Calculated properties

At the r2SCAN+rVV10 level, RhBaSi [P4/nmm] shows an E_f of -0.83 eV atom⁻¹.
At the r2SCAN level, RuUAs2 [P4/nmm] shows a density of 10.52 g/cm^3, an energy relative to competing phases of 58 meV/atom, a cohesive energy of 5.12 eV atom⁻¹ and a total density of states (TDOS) at EF of 0.67 per eV per atom.
According to PBE, BaBiO2I [Cmcm] has a net magnetic moment μ of 0.00 μB per atom.
At the r2SCAN level, SbBO3 [P213] shows a density of 2.47 g/cm^3, an energy relative to competing phases of 39 meV/atom and a cohesive energy of 5.40 eV atom⁻¹.
According to HSE06, RbPO3 [Pbcm] has a calculated minimum direct band gap of 7.24 eV.
At the r2SCAN level, AuScSi [P-6m2] shows a mean atomic volume of 17.7 Å³ per atom. In experiments on it, the volume is 17.42 Å³/atom (diffraction).
At the r2SCAN+U level, Cr2MnLi3O6 [P-1] shows an E_f of -2.32 eV atom⁻¹.
At the HSE06 level, CrO2Cl2 [P21] shows a calculated VBM–CBM gap of 3.46 eV.
At the r2SCAN level, VMnO4 [P21/c] shows a maximum atomic magnetic moment μ_max of 2.65 μB, a saturation magnetisation μ_0M_s of 0.81 T, a Fermi-level spin polarization magnitude of 100 % and a min(E_non-FM) − EFM of 5.7 meV per magnetic atom.
According to r2SCAN+U, Mn2RbO3 [C2221] has a mean atomic volume of 16.0 Å³ per atom.
At the r2SCAN+rVV10 level, kesterite-type SnZnCu2S4 shows a mean atomic volume of 19.6 Å³ per atom. In the lab, it shows a volume of 20.02 Å³/atom (293 K, diffraction).
At the r2SCAN level, MoFeNaO5 [C2/c] shows a density of 4.03 g/cm^3, an energy relative to competing phases of 76 meV/atom and a cohesive energy of 5.16 eV atom⁻¹.